First-principles data

hybrid DFT (HSE06) run on α-germanium monoselenide (Pnma, orthorhombic), two-dimensional structure, number of layers: 1 finished: electron affinity = 3.20 eV [experiment: GeSe (Pnma): electron affinity = 4.27 eV (ionisation energy less the band gap)]
LAK run on TiNbB2 (Amm2), neutral Nb vacancy, 28-atom cell, from the pure elements (remark: doubtful: it includes the strain energy of another functional's geometry) finished: ΔEf = 5.01 eV
DFT (r2SCAN) run on MoHfCN (P3m1, trigonal), Zr_Hf defect, 1-in-9 replacement finished: length of lattice vector a = 2.993 Å, c-axis lattice parameter = 5.766 Å, average distance from the impurity site to the 6 nearest atoms = 2.332 Å, change in cell volume per atom = 0.202 %
RPBE+D3 run on GeSi2N4 (Pm, monoclinic), neutral V_Ge defect (site 2 of 2), 42-site supercell finished: net magnetic moment of the simulation cell (spin only) = 4 μ_B, maximum site-projected spin moment = 0.670 μ_B
DFT (PBEsol) run on (001) monoclinic gallium(III) oxide surface, 5.6 Å thick finished: surface energy = 0.87 J/m^2
DFT (PBEsol) run on ordered Ta0.5Nb0.5N (P-6, hexagonal) finished: length of lattice vector a = 5.186 Å, c-axis lattice parameter = 5.792 Å
DFT (PBE) run on (11-20) Ga2CO surface (P3m1, trigonal), 6.7 Å thick finished: calculated electronic band gap = 0.00 eV
DFT (PBEsol) run on CoNiAl (P3m1), (11-20) surface, 3.9 Å film finished: surface energy = 2.13 J/m^2
DFT (PBE) run on MoHfC (P3m1, trigonal) finished: incompressibility = 210 GPa
DFT (PBE) run on AlCuRu (Fmmm, orthorhombic), neutral V_Cu defect, 24-site supercell finished: DOS within ~0.4 eV of EF = 0.617 states/eV per atom
PET-OMat-S (machine-learned potential) run on Al11La3 (C2/m, monoclinic), Sc_La defect (site 2 of 2), 1-in-6 replacement finished: energy of substitution = 0.87 eV
AM05 run on AgAl6 (C2/m) finished: DOS within ~0.4 eV of EF = 0.390 states/eV per atom
r²SCAN+rVV10 run on orthorhombic platinum silicide (Pnma, orthorhombic) finished: DOS within ~0.4 eV of EF = 0.236 states/eV per atom
DFT (LDA) run on (100) Ga3SbS4 surface (I4/mmm, tetragonal), 5.5 Å thick finished: E_vac − EF = 4.49 eV
HSE06@PBE run on BiSb3Se3Te3 (Cm, monoclinic), two-dimensional structure, number of layers: 1 (remark: doubtful) finished: electron affinity = 4.48 eV
DFT (PBEsol) run on (110) ZB indium(III) phosphide surface, 16.6 Å thick finished: surface energy = 0.70 J/m^2 [experiment: surface energy = 0.86 J/m² (single crystal, (110) face, indentation bend fracture)]
DFT (PBEsol) run on SiGe5C6 (P31m, trigonal) finished: atomic volume = 12.1 Å³/atom
DFT (PBE) run on Ti2CaBaO6 (P4/mmm, tetragonal) finished: atomic volume = 12.3 Å³/atom
DFT (LDA) run on Si4Ge3C (P-43m) finished: DOS within ~0.4 eV of EF = 0.104 states/eV per atom
DFT (PBEsol) run on CdZn3O4 (Cm) finished: VRH shear modulus G = 29.11 GPa, modulus of elasticity (Hill average) = 81.39 GPa
DFT (LDA) run on (010) PtHfGe2 surface (Pmn21, orthorhombic), 11.5 Å thick finished: E_vac − EF = 3.83 eV
DFT (LDA) run on (11-20) CaSr2F6 surface (P-3m1, trigonal), 7.9 Å thick finished: electron affinity = 1.16 eV
DFT (r2SCAN) run on (010) HgCd2S2Se surface (Cm, monoclinic), 6.2 Å thick finished: calculated direct band gap = 1.694 eV
vdW-DF-C09 run on TaMoC2 (P-6m2), neutral Ta vacancy, 36-atom cell, from the pure elements (remark: doubtful: it includes the strain energy of another functional's geometry) finished: ΔEf = 5.11 eV
DFT (LDA) run on H4NF phase I, Si_N defect, 1-in-6 replacement finished: energy of substitution = 7.03 eV
DFT (PBE) run on (100) RuVN surface (I-4m2, tetragonal), 10.1 Å thick finished: average nearest-neighbour interatomic distance = 2.002 Å, slab thickness between the outermost nuclei = 8.437 Å, separation of the closest pair of atoms = 1.881 Å
DFT (PBEsol) run on Ga2InSb3 (I-4m2, tetragonal) (remark: without LO-TO splitting) finished: highest optical phonon frequency at Γ = 209 cm^-1
DFT (r2SCAN) run on gamma-CuTi (P4/nmm, tetragonal) finished: DOS within ~0.2 eV of EF = 0.576 states/eV per atom, ⟨vF⟩ = 3.741 10⁵ m/s
DFT (PBE) run on (001) PtW surface (Pmma, orthorhombic), 10.0 Å thick finished: average nearest-neighbour interatomic distance = 2.728 Å, slab thickness between the outermost nuclei = 8.027 Å, separation of the closest pair of atoms = 2.712 Å
BLYP run on Ga2InPAs2 (P3m1, trigonal), Si_Ga defect (next to 1 As and 3 P), 1-in-8 replacement finished: calculated HOMO-LUMO gap = 0.000 eV
rev-vdW-DF2 run on ordered Sb2Se1.5Te1.5 (C2/m, monoclinic), two-dimensional structure, number of layers: 1 finished: calculated electronic band gap = 0.59 eV [experiment: bulk Sb2Se1.5Te1.5 (alloy): optical gap = 0.09 eV (optical properties)]
DFT (LDA) run on chalcopyrite ZnGeP2 (I-42d) finished: highest Gamma-point phonon wavenumber of the calculated cell = 394.9 cm^-1